Calculated properties

| formula | space group | system | theory | computed widest gap near the Fermi level [eV] | computed gap between filled and empty levels [eV] | experiment |
|---|---|---|---|---|---|---|
| Zn2Cd3S4Te | I-4m2 | - | HSE06 | 1.343 | 1.343 | - |
| YSi$_2$TaO$_8$ | I$\bar{4}$, #82 | - | PBEsol | 3.423 | 3.423 | - |
| calcite-type GaBO$_3$ | R$\bar{3}$c, #167 | - | HSE06@PBE | 5.593 | 5.593 | - |
| Mg2SiO4 | Fd-3m | - | PBEsol | 4.926 | 4.926 | Mg2SiO4 (forsterite, Pnma): band gap 8.7 eV (300 K, normal-incidence specular reflectance) |
| CdSbS$_2$Br | C2/m, #12 | Al on the Cd site (AlCd) (next to 4 Br and 2 S), 1 in every 6 substituted | PBEsol | 1.509 | 0.000 | - |
| AgCu$_3$I$_4$ | P$\bar{4}$3m, #215 | - | GFN1-xTB (tight binding) | 2.630 | 2.630 | - |
| monoclinic AlGaIn2N4 | Pm | neutral Ga_{Al}, 32-atom host supercell | HSE06@PBE | 1.512 | 1.512 | - |
| Ag$_2$GeS$_3$ | Cm, #8 | neutral Ge vacancy defect (VGe), supercell of 36 atoms | PBEsol+D3(BJ) | 0.340 | 0.000 | Ag2GeS3 (Cmc21): optical gap 2.04 eV (extrapolated as for an indirect gap, at an unstated temperature, by diffuse reflectance, on a polycrystalline sample) |
| Sn$_{15}$Os$_3$O$_{14}$ | Cm, #8 | - | r2SCAN | 1.969 | 1.969 | - |
| AlLaO$_3$ | Imma, #74 | Zr on the La site (ZrLa), 1 in every 8 substituted | PBEsol | 3.116 | 0.213 | undoped AlLaO3 (perovskite, R-3c): band gap 5.6 eV |
| InGa2AlP4 | Cm | Ge substituting for Ga (site 2 of 2), 25% Ge | optB88-vdW | 0.271 | 0.000 | - |
| Al$_2$SbAs | P$\bar{4}$m2, #115 | - | AM05 | 0.703 | 0.703 | - |
| PbCl2-type BaBr$_2$ | - | - | TPSS | 4.487 | 4.487 | - |
| K3B2Nb3O12 | P-62m | - | PBE | 2.094 | 2.094 | - |
| Sn$_2$S$_3$Se | Cm, #8 | - | rev-vdW-DF2 | 0.890 | 0.890 | - |
| SnSi$_4$C$_5$ | R3m, #160 | - | HSEsol | 1.836 | 1.836 | - |
| MoWSe$_4$ | P$\bar{6}$m2, #187 | In on the W site (InW), 1 in every 4 substituted | rev-vdW-DF2 | 0.362 | 0.000 | Mo0.5W0.5Se2 (monolayer, P63/mmc): optical gap 1.63 eV (monolayer, 12 K, photoluminescence) |
| MoWS$_2$Se$_2$ | P$\bar{6}$m2, #187 | - | HSE06 | 1.337 | 1.337 | MoWS2Se2 (alloy, P63/mmc): optical gap 1.74 eV (nanostructure, UV-Vis absorbance) |
| Ga2AlP2As | P3m1 | - | HSE06@PBE | 1.949 | 1.949 | - |
| MgSiO$_3$ | C2/m, #12 | neutral O vacancy defect (VO) (next to 3 Si), supercell of 30 atoms | PBEsol | 3.014 | 3.014 | undoped MgSiO3 (enstatite, Pbca): band gap 8.8 eV (300 K, normal-incidence specular reflectance) |
| MoTe$_4$Br | P$\bar{1}$, #2 | - | HSE06@PBE | 1.076 | 1.076 | - |
| willemite-II Si$_3$N$_4$ | - | Ga on the Si site (GaSi), Ga doping level: 8.33% | HSE06+D3(BJ) | 5.146 | 0.000 | undoped Si3N4 (amorphous): band gap 5.0 eV (approximate value) |
| melilite-type ZnBa$_2$Ge$_2$O$_7$ | - | Sb on the Ge site (SbGe), 1 in every 4 substituted | PBEsol | 1.477 | 0.328 | - |
| Al$_3$LuO$_6$ | R3, #146 | - | WC | 5.054 | 5.054 | - |